Formula & Space group & Case & Theory & Remark & Result & observed \\
\hline
B1 BaS & - & under biaxial strain of +1% in the (001) plane & GGA-PBE & - & hole mass (harmonic mean over directions) 0.588 m_e; energy relative to the unstrained cell 2.043 meV/atom; mean in-plane stress, positive in tension 0.934 GPa & - \\
L12 Ag3In & - & under biaxial strain of -1% in the (001) plane & GGA-PBEsol & doubtful: the k-mesh, or the interpolation on it, may be too coarse & volume 17.8 Å³/atom & unstrained Ag3In (Pm-3m): volume = 17.79 Å³/atom (diffraction) \\
MgPb3S4 & Pm-3m & - & GGA-PBEsol & - & density of states within about 0.4 eV of the Fermi level 0.031 states/eV per atom; shear modulus (Hill average) 34.48 GPa; Young's modulus (Hill average) 87.30 GPa; highest zone-centre vibration of the computed cell 158.1 cm⁻¹; Poisson's ratio (Hill average) 0.266; longitudinal speed of sound in a polycrystal 4.027 km/s & - \\
ordered Nb0.5Ta0.5 & Pm-3m & - & LDA & - & elastic Debye temperature 253.7 K & Nb0.5Ta0.5 (alloy, Im-3m): Debye temperature = 260 K (calorimetric, low-temperature specific heat) \\